Computed values

compound & space group & system & theory & remark & result & observed \\
\hline
MnP & Pnma & - & GGA-PBEsol & the magnetic order is undecided & largest local moment 0.57 μ_B; Js 0.00 T; abs(P(EF)) 0.00 %; energy by which FM order is favored over the best competing order 0.0 meV per magnetic atom & ordered moment 1.3 μB (for Mn), saturation moment per atom 0.65 μB (saturation moment per Mn atom) \\
Sn2BiF & R-3m & - & r2SCAN+rVV10 & - & V/N 23.9 Å³ per atom & - \\
Nb2VTe4 & No. 11 & - & r2SCAN+rVV10 & - & B0 55 GPa & - \\
FePd2Au & No. 123 & (212) face & r²SCAN & - & surface energy γ 1.62 J/m^2 & - \\
CuMgV2O6 & No. 33 & - & r2SCAN+U & - & V/N 10.4 Å³ per atom & - \\
MgIn2Ga & No. 36 & - & r²SCAN & - & V/N 22.9 Å³ per atom & - \\
Fr2AgAlF6 & No. 166 & - & HSEsol & - & enthalpy of formation -2.90 eV per atom & - \\
Sn3SbAs & P3m1 & - & r2SCAN+rVV10 & - & enthalpy of formation -0.01 eV per atom & - \\
Mn3Co & P42/mnm & (310) surface & r²SCAN & - & surface energy γ 2.00 J/m^2 & - \\
TbCr3Te3 & No. 164 & - & r²SCAN & 4f moments left out; the magnetic order is undecided & net magnetization 0.63 μB per atom & - \\
WC-type TaAs & - & - & r²SCAN & - & B0 185 GPa & - \\
MoAu5P4 & P-1 & - & r2SCAN+rVV10 & - & enthalpy of formation 0.00 eV per atom & - \\
Cs3YBi2Se6 & No. 12 & light: 520, lifetime: 1, gap: G0W0, bands: semilocal & a photovoltaic cell's simulation (drift-diffusion, with G0W0's gap and AMSET on r2SCAN's bands) & - & monochromatic cell efficiency η at 520 nm 4.4 %; Voc (520 nm laser) 1.48 V; short-circuit responsivity under a 520 nm laser 64 mA/W; FF under 520 nm laser irradiation 46 % & - \\
CrTh2N3 & Immm & double counting: following, bands: pbesol, kelvin: 600 & PBEsol+DMFT at 600 K & - & magnetic-ion contribution to the states at the poorer edge of the DMFT gap (0 if there is no gap or a wide band sets it) 0.00 % & - \\
CaNbO3 & Pnma & (011) surface & GGA-PBEsol & - & surface energy γ 1.39 J/m^2 & - \\
SrLa2GeO6 & No. 12 & spin-paired calculation & r2SCAN+U & - & enthalpy of formation -3.00 eV per atom & - \\
Mn3CdN & Pm-3m & - & r²SCAN & - & V/N 13.3 Å³ per atom & - \\
CuSeS3 & No. 4 & - & r2SCAN+rVV10 & - & V/N 21.1 Å³ per atom & - \\
Au2Sc2SnS4 & No. 156 & - & r2SCAN+rVV10 & - & net magnetization 0.00 μB per atom & - \\
Ni4Pd & No. 139 & - & r2SCAN+rVV10 & - & V/N 11.4 Å³ per atom & - \\
V2ZnSn2 & No. 64 & - & r²SCAN & - & ρ 7.55 g cm⁻³; formation energy ΔEcp relative to the most competing phases 41 meV atom⁻¹; E_coh per atom 3.54 eV per atom; total DOS at the Fermi energy 0.34 per eV per atom & - \\
V2SiSe5 & No. 2 & - & r2SCAN+rVV10 & - & largest local moment 1.91 μ_B; Js 0.00 T; abs(P(EF)) 0.00 % & - \\
chalcopyrite CuAlS2 & No. 122 & - & HSE & - & computed minimum direct band gap 3.14 eV & band gap 3.5 eV (chalcopyrite, direct) \\
ZrNbMn4 & No. 160 & - & r2SCAN+rVV10 & - & V/N 15.5 Å³ per atom & - \\
Ni3MnO6 & No. 146 & - & r2SCAN+U & - & largest local moment 2.54 μ_B; Js 0.13 T; energy by which FM order is favored over the best competing order -28 meV per magnetic atom & - \\
Fr3RbPt2BiSb3 & No. 6 & - & r2SCAN+rVV10 & - & B0 18 GPa & - \\
V2TcCo3Si2 & Pn-3m & (110) surface & r²SCAN & - & surface energy γ 2.44 J/m^2 & - \\
Tm4LuOsTe4 & No. 8 & - & r2SCAN+rVV10 & - & ρ 9.28 g cm⁻³; total DOS at the Fermi energy 0.343 per eV per atom & - \\
Pt2GaSe5F & No. 8 & - & r2SCAN+rVV10 & - & enthalpy of formation -0.83 eV per atom & - \\
MnFe3N4 & No. 121 & - & r²SCAN & the magnetic order is undecided & net magnetization 0.10 μB per atom & - \\
ScAsO4 & No. 88 & - & DD-r2SCANH with spin-orbit coupling & - & minimum direct energy gap less the fundamental gap with the dielectric-dependent hybrid DD-r²SCANH 0.24 eV & - \\
Zr2Ta2Mn3 & No. 139 & - & r²SCAN & - & net magnetization 0.00 μB per atom & - \\